Formula & Symmetry & Case & Functional & Remark & Result & experiment \\
\hline
Tl4Nb2S11 & P-1 & - & r2SCAN+rVV10 & - & cohesive energy 4.00 eV per atom & - \\
PbBi$_2$S$_4$ & Pnma, orthorhombic & - & PBE+D3 & - & bulk modulus 54 GPa & bulk modulus 43.9 GPa (galenobismutite, single crystal, single-crystal X-ray diffraction) \\
LaVO4 & P21/c & - & RPBE & without LO-TO splitting & highest zone-center phonon frequency 847 cm⁻¹ & highest zone-centre phonon 881 cm⁻¹ (monazite, infrared) \\
NiSO$_4$ & Cmcm, orthorhombic & - & r²SCAN & - & lattice constant a 5.158 Å; lattice constant b 7.840 Å; lattice constant c 6.296 Å & a = 5.155, b = 7.842, c = 6.338 Å (diffraction, on the paper's own axes) \\
rutile-type NiF$_2$ & - & - & HSE & - & bulk modulus 118 GPa & bulk modulus 119 GPa \\
Rb$_5$Li$_6$B$_{11}$O$_{22}$ & C2, monoclinic & on the r2SCAN structure & DD-r2SCANH with spin-orbit coupling & - & computed band gap 8.59 eV & - \\
V5Si3 & I4/mcm & - & vdW-DF3-opt2 & - & volume 12.8 Å³ per atom & volume 13.21 Å³/atom (diffraction) \\
hexagonal MgB$_2$ & - & - & GGA-PBEsol & - & formation energy -0.13 eV per atom & formation enthalpy -55.66 kJ/mol, or -0.1923 eV/atom (calorimetry) \\
bcc W & - & - & optB88-vdW & - & isotropic shear modulus 144 GPa; isotropic Young's modulus 374 GPa; isotropic Poisson's ratio 0.297; elastic constant C11 514 GPa; elastic constant C12 203 GPa; elastic constant C13 203 GPa & shear modulus 148 GPa (polycrystal, 293 K), Young's modulus 410 GPa (bcc), Poisson's ratio 0.28 (bcc), C11 501 GPa (cubic, single crystal, 293 K), C12 203 GPa (cubic, single crystal, 298 K) \\
carlinite (Tl$_2$S) & - & - & r²SCAN & - & volume 30.6 Å³ per atom & volume 28.91 Å³/atom (diffraction) \\
NaCl-type KI & - & - & revPBE+D3 & - & static dielectric constant 5.1 & static permittivity 4.94 (cubic, at 2 MHz) \\
α-SrSiO$_3$ & - & - & optB86b-vdW & - & volume 14.9 Å³ per atom & volume 14.92 Å³/atom (293 K, diffraction) \\